First-principles data

Q: What does DFT (r2SCAN) give for PtHf23N12 (Pmm2) (no spin)?
A: The crystallographic density D_x is 13.43 g/cm^3, the E_coh per atom is 7.09 eV per atom and the N(E_F) is 0.286 per eV per atom.

Q: What does DD-r2SCANH with spin-orbit coupling give for Na3AlSe3 (P21/c)?
A: The calculated E_gap is 4.57 eV.

Task: estimate the evGW0 from r2SCAN result for HgInPSe (R3m).
Answer: minimum direct band gap (evGW0) 0.57 eV

Task: estimate the G0W0 from r2SCAN (with r2SCAN's spin-orbit coupling added) result for GaIn7O12 (C2/c).
Answer: calculated smallest direct gap from G0W0 with spin-orbit coupling 2.99 eV and calculated difference between the direct and fundamental band gaps (G0W0+SOC) 0.04 eV

Q: What does hybrid DFT (HSE06) give for Cu2CdGeS4 (I-42m)?
A: The calculated E_gap is 1.60 eV.
In the lab, Cu2CdGeS4 (orthorhombic wurtzite-like, Pmn21) shows a band gap of 2.05 eV (quoted from earlier experiment).

Task: estimate the hybrid DFT (HSE06) result for LiGa3As2Te2 (P-4m2).
Answer: calculated lowest direct bandgap 1.47 eV

Task: estimate the DFT (r2SCAN) result for BiLa3O6 (Ia-3).
Answer: crystallographic density D_x 6.62 g/cm^3, energy relative to competing phases 51 meV atom⁻¹ and E_coh per atom 6.17 eV per atom

Q: What does hybrid DFT (HSE06) give for Al10O19Si2 (Cmc2_1)?
A: The magnetization M is 0.00 μB/atom.

Task: estimate the r2SCAN+D4 result for AsSb3Te6(010) (Cm).
Answer: γ_surf 0.36 J/m²

Task: estimate the r2SCAN+rVV10 result for F7IXe(103) (I4/m).
Answer: γ_surf 0.20 J/m²

Task: estimate the DFT (r2SCAN) result for Mn2Co3Ga (Cmmm).
Answer: magnetization M 1.41 μB/atom

Task: estimate the DFT (r2SCAN) result for Mo3Se3Tl (P6_3/m).
Answer: bulk elastic modulus 41 GPa

Task: estimate the DFT (r2SCAN) result for LaCu3 (Cmcm).
Answer: volume per atom 17.7 Å³/atom

Q: What does r2SCAN+rVV10 give for a neutral indium vacancy in InS2Ta (P-6m2) (In-rich limit)?
A: The formation energy E_f is 0.75 eV.

Q: What does r2SCAN+rVV10 give for Mg3MoO6(11-20) (R-3) (remark: from the mean of two faces 0.6 eV apart; about 0.7 eV less on a face of like energy)?
A: The EA (semi-local DFT) is 3.98 eV and the ionisation energy I at the semilocal level is 6.80 eV.

Task: estimate the DFT (r2SCAN) result for Mg2O3Zn (P-3m1).
Answer: electron density-of-states effective mass 0.34 m₀, hole density-of-states effective mass 4.49 m₀, closest approach in energy of the next band to the lowest conduction band in the vicinity of the CBM 3.25 eV, lightest principal electron mass 0.34 m₀, effective electron mass m_n* in the direction of largest mass 0.35 m₀ and splitting between the spin-up and spin-down conduction band minima 0.00 eV

Task: estimate the DFT (r2SCAN) result for a neutral O vacancy in YIrO4 (P21/c) (O-rich).
Answer: formation energy E_f 2.77 eV

Q: What does the study of adsorption in BEEF-vdW (on RPBE's structures) give for Ge2NiY(131) (Cmcm)?
A: The Bayesian error estimate σ for the adsorption energy of hydrogen (BEEF-vdW) is 0.08 eV, the Bayesian error estimate σ for the adsorption energy of sulfur (BEEF-vdW) is 0.17 eV and the BEEF-vdW error estimate for the adsorption energy of hydrogen relative to that of sulfur is 0.19 eV.

Task: estimate the hybrid DFT (HSE06) result for ErGeNaO4 (Pnma) (remark: 4f moments left out).
Answer: magnetization M 0.00 μB/atom

Q: What does DFT (r2SCAN) give for Ba24TiMo7O48 (P1)?
A: The ΔE_f is -2.81 eV per atom.

Task: estimate the r2SCAN+rVV10 result for CdMgP4Sn2(102) (I-4).
Answer: γ_surf 0.90 J/m²

Q: What does DFT (r2SCAN) give for Dy4Fe2N7 (C2/m) (remark: 4f levels left out)?
A: The calculated E_gap is 0.00 eV.

Task: estimate the hybrid DFT (HSE06) result for AlCdSbSe (I2_12_12_1).
Answer: calculated lowest direct bandgap 1.34 eV and calculated energy gap including spin-orbit interaction 1.15 eV

Task: estimate the DFT (r2SCAN) result for Ba6Pt2Zn(2-1-12) (P-31m).
Answer: WF 2.33 eV